Calculated properties

[r²SCAN] GaBAsSb (Pmm2): density = 5.598 g/cm³, mean distance to the nearest neighbour = 2.294 Å, lattice constant a = 3.811 Å, lattice constant b = 3.854 Å, lattice constant c = 5.599 Å, mean distance from the Ga site to its 4 nearest neighbours = 2.491 Å
[PBEsol] ordered Nb₀.₅Ta₀.₅Si₂ (Amm2): density = 7.247 g/cm³, mean distance to the nearest neighbour = 2.512 Å, lattice constant a = 3.562 Å, lattice constant b = 3.531 Å, lattice constant c = 14.07 Å, mean distance from the Nb site to its 10 nearest neighbours = 2.695 Å
[PBE] In2O (Pn-3m) (remark: doubtful): density = 6.012 g/cm³ [experimental value: In2O (phase not stated): density 6.99 g/cm³]
[PBE] ordered Sn₀.₅Ge₀.₅ (P6₃mc): density = 5.304 g/cm³, mean distance to the nearest neighbour = 2.686 Å, lattice constant a = 4.381 Å, lattice constant c = 7.208 Å, mean distance from the Sn site to its 4 nearest neighbours = 2.690 Å
[PBE+D3(BJ)] VSnSe₄ (P-3m1), ferromagnetic (10-10) planes stacked antiferromagnetically: density = 6.029 g/cm³, mean distance to the nearest neighbour = 2.606 Å
[PBEsol] LiAuIn₂Se₄ (I-4): density = 5.904 g/cm³, mean distance to the nearest neighbour = 2.550 Å, lattice constant a = 5.984 Å, lattice constant c = 11.77 Å, mean distance from the Au site to its 4 nearest neighbours = 2.582 Å
[PBEsol] SiSn (P63mc): density = 4.531 g/cm³, mean distance to the nearest neighbour = 2.591 Å, lattice constant a = 4.224 Å, lattice constant c = 6.964 Å, mean distance from the Sn site to its 4 nearest neighbours = 2.595 Å
[PBE] RuCoCdAl (P4mm): density = 8.573 g/cm³, mean distance to the nearest neighbour = 2.579 Å, lattice constant a = 3.021 Å, lattice constant c = 6.354 Å, mean distance from the Cd site to its 14 nearest neighbours = 2.923 Å
[PBE+D3(BJ)] V2S2SeTe (P3m1): density = 5.508 g/cm³, mean distance to the nearest neighbour = 2.418 Å, lattice constant a = 3.292 Å, lattice constant c = 11.97 Å, mean distance from the V site to its 6 nearest neighbours = 2.463 Å
[PBE] hexagonal close-packed palladium: density = 11.50 g/cm³, mean distance to the nearest neighbour = 2.765 Å, lattice constant a = 2.765 Å, lattice constant c = 4.642 Å, mean distance from the Pd site to its 12 nearest neighbours = 2.791 Å [experimental value: Pd (Fm-3m): density 12 g/cm³ (at STP)]
[PBE] Sc3GaGe (Pm-3m): density = 3.650 g/cm³, mean distance to the nearest neighbour = 2.715 Å, lattice constant a = 5.015 Å, mean distance from the Ge site to its 6 nearest neighbours = 2.507 Å
[PBEsol] InBi2FeO6 (R3): density = 8.508 g/cm³, mean distance to the nearest neighbour = 2.092 Å, lattice constant a = 5.709 Å, lattice constant c = 14.20 Å, mean distance from the In site to its 6 nearest neighbours = 2.183 Å
[PBEsol] Pb₃Si₃N₈ (R3): density = 7.580 g/cm³, mean distance to the nearest neighbour = 1.839 Å, lattice constant a = 9.817 Å, lattice constant c = 6.441 Å, mean distance from the Pb site to its 4 nearest neighbours = 2.109 Å
[PBE] NbW (R-3m): density = 13.12 g/cm³, mean distance to the nearest neighbour = 2.819 Å, lattice constant a = 2.819 Å, lattice constant c = 15.27 Å, shortest distance from W to another atom = 2.819 Å
[PBE+D3(BJ)] VPtSe₄ (P-3m1): density = 7.763 g/cm³, mean distance to the nearest neighbour = 2.512 Å, lattice constant a = 3.615 Å, lattice constant c = 10.62 Å, mean distance from the V site to its 6 nearest neighbours = 2.529 Å
[PBE] antifluorite lithium sulphide (Fm-3m): density = 1.647 g/cm³, mean distance to the nearest neighbour = 2.469 Å, lattice constant a = 5.701 Å, mean distance from the Li site to its 4 nearest neighbours = 2.469 Å [experimental value: density 1.64 g/cm³, a = 5.708 Å (antifluorite)]
[PBEsol] Na₄PbO₄ (sodium orthoplumbate) (P-1): density = 4.299 g/cm³, mean distance to the nearest neighbour = 2.185 Å, lattice constant a = 5.950 Å, lattice constant b = 5.953 Å, lattice constant c = 8.989 Å, mean distance from the Pb site to its 4 nearest neighbours = 2.080 Å [experimental value: a = 5.922, c = 8.985 Å (single crystal, single-crystal X-ray diffraction, on the paper's own axes)]
[LDA] Zn3SeTe2 (P3m1): density = 5.885 g/cm³, mean distance to the nearest neighbour = 2.496 Å, lattice constant a = 4.136 Å, lattice constant c = 10.10 Å, mean distance from the Zn site to its 4 nearest neighbours = 2.532 Å
[PBEsol] Mn₃Pt₃Ni₂ (P4mm) (remark: not the ground state): density = 13.66 g/cm³, mean distance to the nearest neighbour = 2.564 Å, lattice constant a = 3.797 Å, lattice constant c = 7.313 Å, mean distance from the Pt site to its 12 nearest neighbours = 2.677 Å
[PBEsol] gamma-cuprous chloride, sphalerite-type input structure: density = 4.443 g/cm³, mean distance to the nearest neighbour = 2.291 Å, lattice constant a = 5.290 Å, shortest distance from Cu to another atom = 2.291 Å [experimental value: density 4.14 g/cm³ (nantokite, measured specific gravity), a = 5.406 Å (γ, cubic, 298 K)]
[r2SCAN+D3(BJ)] NbBr₅ (niobium pentabromide) (I4/m): density = 4.404 g/cm³, mean distance to the nearest neighbour = 2.502 Å, lattice constant a = 8.393 Å, lattice constant c = 5.272 Å, mean distance from the Br site to its first shell of neighbours = 2.529 Å [experimental value: NbBr5 (orthorhombic, Pbam): density 4.44 g/cm³ (calculated from X-ray cell)]
[LDA] Pd₂NiCd (Pmm2): density = 11.33 g/cm³, mean distance to the nearest neighbour = 2.654 Å, lattice constant a = 2.765 Å, lattice constant b = 4.367 Å, lattice constant c = 4.658 Å, mean distance from the Cd site to its 12 nearest neighbours = 2.719 Å
[PBEsol] ordered Zr₀.₂₅Ti₀.₇₅Si₀.₇₅Ge₀.₂₅ (Pm): density = 5.242 g/cm³, mean distance to the nearest neighbour = 2.509 Å, lattice constant a = 5.092 Å, lattice constant b = 3.641 Å, lattice constant c = 7.147 Å, β of the conventional cell = 110.5 °
[PBEsol] Si₃N₂P₂ (P2₁/m): density = 2.896 g/cm³, mean distance to the nearest neighbour = 1.888 Å, lattice constant a = 7.474 Å, lattice constant b = 3.473 Å, lattice constant c = 8.322 Å, β of the conventional cell = 112.3 °
[LDA] W₃AgS₃ (P6₃/m): density = 10.68 g/cm³, mean distance to the nearest neighbour = 2.512 Å, lattice constant a = 7.838 Å, lattice constant c = 4.418 Å, mean distance from the W site to its 11 nearest neighbours = 2.658 Å
[PBEsol] Hf₃N₄ (hafnium(IV) nitride) (I-43d): density = 9.286 g/cm³, mean distance to the nearest neighbour = 2.042 Å, lattice constant a = 7.507 Å, mean distance from the Hf site to its 4 nearest neighbours = 2.042 Å [experimental value: Hf3N4 (cubic (c-Hf3N4), I-43d): density 13.06 g/cm³]
[PBE] Ga₃NSb₂ (Imm2): density = 5.727 g/cm³, mean distance to the nearest neighbour = 2.234 Å, lattice constant a = 3.984 Å, lattice constant b = 12.08 Å, lattice constant c = 5.625 Å, mean distance from the N site to its 4 nearest neighbours = 2.086 Å
[PBE] Ni4GeSi3 (P21): density = 6.790 g/cm³, mean distance to the nearest neighbour = 2.384 Å, lattice constant a = 6.447 Å, lattice constant b = 4.559 Å, lattice constant c = 6.517 Å, β of the conventional cell = 90.38 °
[PBE+D3(BJ)] B₄N₃As (Pmm2): density = 3.058 g/cm³, mean distance to the nearest neighbour = 1.530 Å, lattice constant a = 2.710 Å, lattice constant b = 6.636 Å, lattice constant c = 4.837 Å, mean distance from the As site to its 3 nearest neighbours = 1.777 Å
[PBE] half-Heusler titanium nickel tin, biaxial ε∥ = +1.5%, (001) plane: density = 6.969 g/cm³, mean distance to the nearest neighbour = 2.593 Å, shortest distance from Ni to its first shell of neighbours = 2.593 Å, longest distance from Ni to its first shell of neighbours = 2.593 Å, strain normal to the (001) plane = -0.995 % [experimental value: unstrained TiNiSn (AgAsMg type, F-43m): density 7.14 g/cm³ (powder, X-ray density)]
[r²SCAN] Zr₂PtNiGe₂ (P-4m2): density = 8.850 g/cm³, mean distance to the nearest neighbour = 2.574 Å, lattice constant a = 4.240 Å, lattice constant c = 6.068 Å, mean distance from the Zr site to its 10 nearest neighbours = 2.850 Å
[PBEsol] bcc gold: density = 18.90 g/cm³, mean distance to the nearest neighbour = 2.822 Å, lattice constant a = 3.259 Å, mean distance from the Au site to its 8 nearest neighbours = 2.822 Å [experimental value: Au (fc cubic, Fm-3m): density 19.3 g/cm³ (293 K)]